Computed values

## (100)-oriented ferroelectric orthorhombic HfO2 surface, 10.4 Å thin film
HSE06@PBE results
electron affinity: 2.46 eV
experiment: HfO2 (phase not stated): electron affinity = 2.7 eV

## (001)-oriented CoNi2Si6 surface in Immm, no. 71, 5.7 Å thin film
DFT (PBEsol) results
avg. NN distance r_NN: 2.297 Å
slab thickness between the outermost nuclei: 3.795 Å
shortest nearest-neighbor distance: 2.290 Å

## (11-20)-oriented In2GaP3 surface in P3m1, no. 156, 8.1 Å thin film
GLLB-SC results
calculated minimum direct band gap: 2.600 eV

## InTe in P-6m2, no. 187, 2D sheet, 1 layer thick
SCAN results
calculated band gap: 1.81 eV
experiment: InTe (P63/mmc): band gap = 2.1 eV (film, 1 layer, scanning tunnelling spectroscopy)

## Al4AsPSb2 in Pm, no. 6
PW91 results
electron effective mass: 0.34 mₑ

## CdZnSeTe in R3m, no. 160
r2SCAN meta-GGA results
calculated minimum direct band gap: 1.178 eV

## CdHgTe2 in R3m, Sb substituting for Te (next to 3 Cd and 1 Hg), 1 in 14
HSE06 hybrid DFT results
net spin magnetic moment per cell: 3 Bohr magnetons
largest single-site spin moment (m_max): 0.179 Bohr magnetons

## ordered In0.5Ga0.5N in Cm, no. 8
DFT (PBEsol) results
mixing energy relative to InN and GaN in the P63mc structure: 20.64 meV per atom

## GeSiCSn in P3m1, B substituting for C, under -3% of biaxial strain in the (0001) plane (on the ordered crystal's own axes), 25% B
DFT (PBEsol) results
unit-cell edge length a: 3.594 Å
unit-cell edge length c: 6.333 Å
mean dopant–nearest-neighbour distance: 1.968 Å
relative change in volume per atom: 1.294 %

## (0001)-oriented hexagonal La2O3 surface in P-3m1, no. 164, 12.1 Å thin film
SevenNet-0 (machine-learned potential) results
specific surface energy: 0.67 J m⁻²

## auricupride (Cu3Au), (111)-oriented surface, 4.3 Å thin film
r2SCAN meta-GGA results
remark: doubtful: the k-mesh, or the interpolation on it, may be too coarse
work function φ: 4.96 eV

## hexagonal diamond Sn, substitutional antimony (Sb_Sn), 1/36 substitution
DFT-LDA results
remark: doubtful: it includes the strain energy of another functional's geometry
ΔE_sub: 0.51 eV

## Ni2AuInBi in P3m1, (11-20) surface, 8.7 Å film
SevenNet-0 (machine-learned potential) results
specific surface energy: 0.76 J m⁻²

## (001)-oriented CoAl2 surface in I4/mmm, no. 139, 16.6 Å thin film
WC results
electronic DOS in a window of about ±0.2 eV centered on the Fermi energy: 0.683 states/eV per atom

## SiGe5N8 in R-3m
DFT (PBEsol) results
calculated largest gap near E_F: 2.114 eV
calculated energy gap between occupied and unoccupied states: 2.114 eV

## Rh3Si2 in P-3m1, no. 164
PET-OMat-S (machine-learned potential) results
average volume per atom: 14.1 Å³/atom

## (11-20)-oriented ordered GaP0.25As0.75 surface in R3m, no. 160, 4.0 Å thin film
DFT (PBEsol) results
ionisation energy: 5.27 eV

## low quartz (SiO2), (0001)-oriented surface, 5.5 Å thin film
RPBE+D3 results
electron affinity: 4.46 eV
experiment: SiO2 (phase not stated): electron affinity = 0.9 eV

## RbTl3Ga4Se4Te4 in C222, no. 21
DFT (PBEsol) results
average volume per atom: 28.2 Å³/atom

## MgH4O2Cl2 in C2/m, no. 12, neutral oxygen vacancy (V_O), 36-atom simulation cell
HSE06 hybrid DFT results
calculated largest gap near E_F: 6.907 eV
calculated energy gap between occupied and unoccupied states: 6.907 eV

## BiSbSeTe2 in R3m, sheet, 1 layer
HSE06@PBE results
calculated band gap: 1.44 eV

## Nb4WCN4 in P3m1, no. 156, neutral niobium vacancy (V_Nb) (site 2 of 4), 40-atom simulation cell
DFT (PBEsol) results
electronic DOS in a window of about ±0.4 eV centered on the Fermi energy: 0.181 states/eV per atom

## Ga3Al3P5As in P1, no. 1
HSEsol results
calculated largest gap near E_F: 2.152 eV
calculated energy gap between occupied and unoccupied states: 2.152 eV

## ordered PtS0.5Te0.5, neutral sulfur vacancy (V_S) in a sheet, vs. pure elements, 36 atoms/cell
PET-OMAD-S (machine-learned potential) results
ΔE_f: 2.03 eV